SevenNet-0 (machine-learned potential) predicts that cubic MgYAuAg [F4̄3m, cubic] has a frequency of the lowest Γ-point optical mode (negative values denote imaginary frequencies) of 62.56 cm^-1.

EAM (force field) gives CsCl-type PdCu a volume of 13.7 Å³ per atom. Experimentally, it has a volume of 13.34 Å³/atom (diffraction).

r2SCAN meta-GGA predicts that the neutral point defect Cu_{Pd} in orthorhombic La₅PdCu₂ [Fmmm, orthorhombic] (calculated in a cell of 32 atoms) has an average displacement of first-nearest-neighbor atoms away from the defect site of -0.012 Å and a maximum host-atom displacement of 0.145 Å.

DFT (PBEsol) predicts that an orthorhombic NaIn₂I₃(001) slab [Immm, orthorhombic] (film 14.3 angstroms in thickness) has an E_surf of 0.14 J m-2.

HSE06 hybrid DFT predicts that tetragonal CaMgP [I4/mmm, tetragonal] has a calculated energy of the lowest unoccupied state relative to the highest occupied state of 0.147 eV.

PBEsol+DMFT gives the point defect Ti_{Zr} (next to 6 S) in triclinic Zr₂Sn₃S₇Se₃ [P1, triclinic] (1 out of 4) a largest local d moment surviving at long times in the paramagnet of 0.000 μB and a max. d-shell μ_inst of 1.380 μB.

HSE06 hybrid DFT gives a (0001)-oriented film of TaCo₂Ni (~12 Å thick, indexed on the ordered crystal's axes) a calculated electronic band gap of 0.00 eV.

HSE06 hybrid DFT predicts that a tetragonal MoCr₄(100) slab [I4/m, tetragonal] (film 9.7 angstroms in thickness) has a calculated electronic band gap of 0.00 eV.

HSE06 hybrid DFT predicts that the point defect As_{Si} in half-Heusler LiAlSi (1 out of 16) has a calculated largest energy gap near the Fermi level of 0.273 eV and a calculated energy of the lowest unoccupied state relative to the highest occupied state of 0.000 eV.

MS-B86bl predicts that an orthorhombic Zr₄N(110) slab [Cmce, orthorhombic] (film 11.1 angstroms in thickness) has a calculated electronic band gap of 0.00 eV.

MACE-MPA-0 (machine-learned potential) gives the neutral point defect V_{P} in tetragonal Ba₄GeP [P4/mmm, tetragonal] (supercell size: 24 atoms, reference: pure elements) an energy of formation of 3.21 eV.

DFT (PBEsol) gives trigonal Ga₆PSb₅ [P3m1, trigonal] a calculated energy of the lowest unoccupied state relative to the highest occupied state of 0.000 eV.

r2SCAN meta-GGA predicts that the point defect Sn_{Mo} in 2H-molybdenum(IV) selenide (1 out of 8) (remark: doubtful: it includes the strain energy of another functional's geometry) has a ΔE_sub of 4.54 eV.

DFT-LDA predicts that a sheet of Hf2Zr2S7Se [Cm] (2 layers) has an electron affinity (EA) of 5.59 eV.

r2SCAN meta-GGA gives the point defect Cu_{Pd} in pyrite-type palladium dinitride [Pa3̄, cubic] (1 out of 16) (remark: doubtful) a ΔE_sub of 0.26 eV.

HSE06 hybrid DFT gives Y3CuO [Cmcm] a calculated electronic band gap of 0.00 eV.

HSE06 hybrid DFT predicts that the point defect As_{Pd} (11-fold site) in trigonal Pd₂Ge [P31m, trigonal] (1 out of 18) has a density of states within about 0.4 eV of the Fermi energy of 0.182 states/eV per atom.

r2SCAN meta-GGA predicts that rhombohedral ordered Mg₀.₂₅Cd₀.₇₅Te₀.₂₅Se₀.₇₅ [R3m, rhombohedral] has an effective mass of electrons of 0.13 m_0.

r2SCAN meta-GGA predicts that trigonal Pd₂AuSnSb [P3m1, trigonal] has a lattice constant a of 4.492 Å and a cell length c of 5.674 Å.

DFT (PBEsol) predicts that the point defect Si_{Zn} in chalcopyrite ZGP (1 out of 8) has a calculated largest energy gap near the Fermi level of 0.367 eV and a calculated energy of the lowest unoccupied state relative to the highest occupied state of 0.000 eV. In the lab, undoped ZnGeP2 (I-42d) shows a band gap of 2.0 eV (single crystal, absorption edge and electroreflectance).

HSE06 hybrid DFT gives the (0001) surface of Ti2Pt3Zn2 [R-3m] (19.9 Å film) (remark: doubtful: it includes the strain energy of another functional's geometry) an E_surf of 0.87 J m-2.

DFT (PBEsol) gives Mg2NiO4 [Cmmm] a volume of 10.0 Å³ per atom.

r2SCAN meta-GGA gives the (10-10) surface of Zr3Pt2PdZn3 [P-62m] (12.4 Å film) an E_surf of 2.09 J m-2.

optB88-vdW gives the (11-20) surface of Ga3AlN4 [R3m] (7.9 Å film) an electron affinity (EA) of 4.03 eV.

r2SCAN meta-GGA predicts that TiAg8 [I4/mmm] has a ρ of 9.689 g/cm^3, a mean nearest-neighbor separation of 2.897 Å, a lattice constant a of 8.732 Å, a cell length c of 4.094 Å and an avg. distance from Ag to its 12 NNs of 2.907 Å.

DFT (PBEsol) predicts that monoclinic ordered Mg₁.₅Hg₀.₅OS [C2, monoclinic] (remark: doubtful) has an average electronic part of the relative permittivity of 5.210 and a n_∞ (orientational average) of 2.283.

DFT (PBEsol) predicts that hexagonal nickel dichloride [P6₃mc, hexagonal] has a maximum atom-resolved spin moment of 1.424 μB. In the lab, NiCl2 (R-3m) shows an ordered moment of 2.11 μB (for Ni).

r2SCAN meta-GGA gives the neutral point defect V_{Ru} in orthorhombic LaBiRu₂O₆ [Imm2, orthorhombic] (calculated in a cell of 30 atoms) a density of states within about 0.4 eV of the Fermi energy of 0.314 states/eV per atom, a spin polarization near the Fermi level of -83.59 %, a total spin magnetic moment of the cell of 8 μB and a maximum atom-resolved spin moment of 1.088 μB.

HISS predicts that a monoclinic Ni₃Cu(010) slab [C2/m, monoclinic] (film 3.7 angstroms in thickness) (remark: doubtful: the run may have ended in a false, metastable or unconverged electronic or spin state) has a magnetization M of 0.70 Bohr magnetons per atom.

r2SCAN meta-GGA gives the neutral point defect V_{Cu} in tetragonal Pd₅Au₂Cu [I4/mmm, tetragonal] (supercell size: 32 atoms, reference: pure elements) an energy of formation of 1.16 eV.

r²SCAN+D3(BJ) predicts that a neutral Al vacancy (site 3 of 3) in Sr2Zn3InAl4 [P-4m2] (30-atom cell, from the pure elements) has an energy of formation of 0.79 eV.

WC predicts that the (11-20) surface of AlSiCN [P3m1] (9.3 Å film) has a calculated electronic band gap of 2.15 eV.